Computed values

InGa6P4Sb3 [Cm], on the lattice of InGa6As4Sb3 | MACE-MPA-0 (machine-learned potential) (remark: without LO-TO splitting) | top optical phonon: 306 cm⁻¹
BiIrTi$_{6}$ [Pm$\bar{3}$], +1% biaxial strain in the (001) plane | r²SCAN (remark: without LO-TO splitting) | top optical phonon: 315 cm⁻¹
KMnSe$_2$ [I-4m2] | PBEsol (remark: without LO-TO splitting) | top optical phonon: 262 cm⁻¹
Y$_4$Au$_3$Li [P4/mmm], -2.4% (001) biaxial strain | HSE06 (remark: without LO-TO splitting) | top optical phonon: 339 cm⁻¹
ScAlN$_2$ [P4/mmm], under 1.5 GPa pressure | r²SCAN (remark: without LO-TO splitting) | top optical phonon: 660 cm⁻¹
aluminum phosphate (AlPO$_4$) [I-4] | PET-OMAD-S (machine-learned potential) (remark: without LO-TO splitting) | top optical phonon: 1084 cm⁻¹
CdHg3ZnS5 [R3m], at 2 GPa | Stillinger-Weber (force field) (remark: without LO-TO splitting) | top optical phonon: 462 cm⁻¹
SrNi$_3$Si$_2$ [P6/mmm] | PBEsol (remark: without LO-TO splitting) | top optical phonon: 371 cm⁻¹
intermetallic Mg2RuPtCu4 [#139] | PBEsol (remark: without LO-TO splitting) | top optical phonon: 337 cm⁻¹
HgNi [Pm-3m], -1.5% (001) biaxial strain | PET-MAD-S 1.6 (machine-learned potential) (remark: without LO-TO splitting) | top optical phonon: 182 cm⁻¹
TiNi4Ga [Cmmm] | SevenNet-0 (machine-learned potential) (remark: without LO-TO splitting) | top optical phonon: 431 cm⁻¹
TiSn$_2$Se$_6$ [C2/m], -3% (001) biaxial strain | rVV10 (remark: without LO-TO splitting) | top optical phonon: 251 cm⁻¹
CuCd2GaSe4 [I-4], on the lattice of CuCd2GaS4 | r²SCAN (remark: without LO-TO splitting) | top optical phonon: 302 cm⁻¹
HgMg3SeTe3 [P3m1] | PET-OMat-S (machine-learned potential) (remark: without LO-TO splitting) | top optical phonon: 287 cm⁻¹
Ti$_3$Pt$_2$Ga [P4/mmm] | r²SCAN (remark: without LO-TO splitting) | top optical phonon: 296 cm⁻¹
Hf$_4$ZrS$_9$Te [P3m1], uniaxial strain ε = +1.5% along [11-20] | rVV10 (remark: without LO-TO splitting) | top optical phonon: 325 cm⁻¹
MgPtCuGa [F-43m] | HSE12s (remark: without LO-TO splitting) | top optical phonon: 289 cm⁻¹
B19 MoRh | PBEsol (remark: without LO-TO splitting) | top optical phonon: 224 cm⁻¹
terbium oxysulfide (Tb$_2$O$_2$S) [P-3m1] | SevenNet-0 (machine-learned potential) (remark: without LO-TO splitting) | top optical phonon: 445 cm⁻¹
Y$_3$CuSnS$_7$ [P6$_3$] | PBEsol (remark: without LO-TO splitting) | top optical phonon: 387 cm⁻¹
LaTi2Ni [P4/mmm] | HSE06 (remark: without LO-TO splitting) | top optical phonon: 199 cm⁻¹
ScSnTe [P4/nmm], -0.5% (001) biaxial strain | LDA (remark: without LO-TO splitting) | top optical phonon: 204 cm⁻¹
Ba$_3$PtAu$_2$As$_3$ [R32] | PBEsol (remark: without LO-TO splitting) | top optical phonon: 208 cm⁻¹
SnSiC [Cm] | r²SCAN (remark: without LO-TO splitting) | top optical phonon: 954 cm⁻¹
CuAgCoBr4 [I-4], +3% uniaxial strain along [110] | HSE06 (remark: without LO-TO splitting) | top optical phonon: 233 cm⁻¹
Sr$_2$BiSbO$_6$ [R-3] | vdW-DF (remark: without LO-TO splitting) | top optical phonon: 580 cm⁻¹
cubic boron phosphide, uniaxial strain ε = -1% along [110] | r2SCAN+D3(BJ)-ATM (remark: without LO-TO splitting) | top optical phonon: 838 cm⁻¹ [observed: unstrained BP (zinc blende, F-43m): highest zone-centre phonon = 794 cm⁻¹ (300 K, Raman scattering)]
FePdNi4 [F-43m] | MACE-MPA-0 (machine-learned potential) (remark: without LO-TO splitting) | top optical phonon: 392 cm⁻¹
zinc nitride (Zn$_3$N$_2$) [P-3m1] | r²SCAN (remark: without LO-TO splitting) | top optical phonon: 414 cm⁻¹
AgCoP [P4/nmm] | PET-OMat-S (machine-learned potential) (remark: without LO-TO splitting) | top optical phonon: 340 cm⁻¹
Ga$_3$AlNAs$_3$ [Amm2] | GFN1-xTB (tight binding) (remark: without LO-TO splitting) | top optical phonon: 398 cm⁻¹
Sn$_5$Ge$_4$Si [Imm2], under 2 GPa pressure | r²SCAN (remark: without LO-TO splitting) | top optical phonon: 356 cm⁻¹